Crystal & Symmetry & System & measured & Method & Remark & Result \\
\hline
TiW3S7Te & No. 156 & - & - & rVV10 & without LO-TO splitting & highest optical phonon frequency at Γ 403 1/cm \\
NbMnIn & No. 194 & - & - & MACE-MPA-0 (machine-learned potential) & - & GH 36.94 GPa; VRH Young's modulus 100.2 GPa; C11 156.1 GPa; C12 104.9 GPa; C13 70.12 GPa; C33 256.5 GPa \\
CoSnH6 & No. 148 & - & - & RPA@r²SCAN & - & formation energy from the elements 0.38 eV per atom \\
SrCuZnAs2 & No. 119 & - & - & r²SCAN & - & density of states within about 0.2 eV of the Fermi energy 0.364 states/eV per atom \\
Nb4Li3 & P6/mmm & - & - & HSE & - & cell volume per atom 16.7 Å^3/atom \\
LaRuMnSi2 & C2 & - & - & r²SCAN & - & formation energy from the elements -0.75 eV per atom \\
Hf2TiAl3C2 & P3m1 & - & - & PET-OMat-S (machine-learned potential) & - & formation energy from the elements -0.09 eV per atom \\
Mo2Ru7Co3 & No. 6 & - & - & GGA-PBEsol & - & magnetization M 0.03 μB/atom \\
Mn2N & No. 194 & - & - & PET-OMat-S (machine-learned potential) & - & formation energy from the elements -0.36 eV per atom \\
LaPtAlO6 & No. 149 & - & - & GGA-PBEsol & - & formation energy from the elements -2.03 eV per atom \\
TlCdCrBr6 & No. 149 & - & - & PBEsol+DMFT & - & largest lasting magnetic moment of any d shell in the paramagnetic regime 3.149 μB; largest instantaneous d-shell moment m_inst 3.324 μB \\
Ti3MoPd2 & P-3m1 & at 12 GPa & - & GGA-PBEsol & - & density of states within about 0.4 eV of the Fermi energy 0.948 states/eV per atom \\
MnCr2GeSe6 & R3 & - & - & rSCAN & - & magnetization M 0.96 μB/atom \\
Ti3VC2P2 & P3m1 & - & - & rev-vdW-DF2 & - & density of states within about 0.4 eV of the Fermi energy 0.473 states/eV per atom \\
HfTa2VO8 & No. 21 & under 9 GPa & - & r²SCAN & - & lattice constant a 5.561 angstrom; unit-cell parameter b 9.589 angstrom; lattice constant c 5.567 angstrom; mass per unit volume 8.047 g/cm³; mean NN distance 1.980 angstrom; shortest O nearest-neighbour distance 1.950 angstrom \\
NiSi & No. 15 & - & NiSi (Pnma): volume 12.15 Å³/atom (diffraction) & r²SCAN & - & cell volume per atom 11.1 Å^3/atom \\
YbGa2P2 & No. 164 & - & - & GGA-PBEsol & - & cell volume per atom 18.8 Å^3/atom \\
Hf2N & No. 136 & - & - & PET-MAD-S 1.6 (machine-learned potential) & - & formation energy from the elements -1.37 eV per atom \\
C4H10N2O4 & No. 19 & - & optical gap 5.1 eV (single crystal, UV-vis absorbance and diffuse reflectance edge) & HSE06+D3 & - & theoretical min. direct gap 6.717 eV; directionally averaged hole effective mass (harmonic mean) 4.730 m_e \\
RhNi3Cu4 & I4/mmm & at 15 GPa & - & HSE & - & magnetization M 0.26 μB/atom \\
CrVO4-type InVO4 & - & under 10 GPa & - & r²SCAN & - & theoretical min. direct gap 3.386 eV \\
HfZr2Pt4Ge4 & Immm & at 8 GPa & - & GGA-PBEsol & doubtful: the average over energy may be far from the value at the Fermi level itself, and can even change the other way & density of states within about 0.4 eV of the Fermi energy 0.335 states/eV per atom \\
TaPtNi2 & No. 123 & - & - & HSE & - & density of states within about 0.2 eV of the Fermi energy 0.681 states/eV per atom; mean magnitude of the group velocity on the Fermi surface 3.312 10⁵ m/s \\
BaVI4 & No. 10 & collinear up-up-down state & - & HSE06+D3(BJ) & - & magnetization M 0.17 μB/atom \\
BaSrH2Br4 & Pm & - & - & PET-OMat-S (machine-learned potential) & - & cell volume per atom 29.5 Å^3/atom \\
Ca3Au2AgAl3 & No. 189 & - & - & SG4 & doubtful & density of states within about 0.2 eV of the Fermi energy 0.595 states/eV per atom \\
NbSiSe & No. 129 & (001) plane strained biaxially by +0.8% & - & rev-vdW-DF2 & - & density of states within about 0.2 eV of the Fermi energy 0.461 states/eV per atom; elastic strain energy 1.808 meV per atom; mean in-plane stress (negative in compression) 1.956 GPa \\
PtFeNi4 & Pmmm & - & - & GGA-PBEsol & - & formation energy from the elements -0.07 eV per atom \\
Hg3HfSe2Br6 & No. 14 & - & - & AM05 & doubtful & directionally averaged hole effective mass (harmonic mean) 2.389 m_e \\
Pb2MnWO6 & C2/m & - & - & PBEsol+SOC & - & magnetization M 0.50 μB/atom \\
Ca5In & No. 12 & - & - & r²SCAN & - & formation energy from the elements -0.18 eV per atom \\
NbSe2Cl2 & - & two-dimensional crystal, uniaxial ΔL/L0 = -1% along the in-plane direction orthogonal to a shortest lattice vector & - & GGA-PBEsol & - & CBM depth below vacuum 4.17 eV \\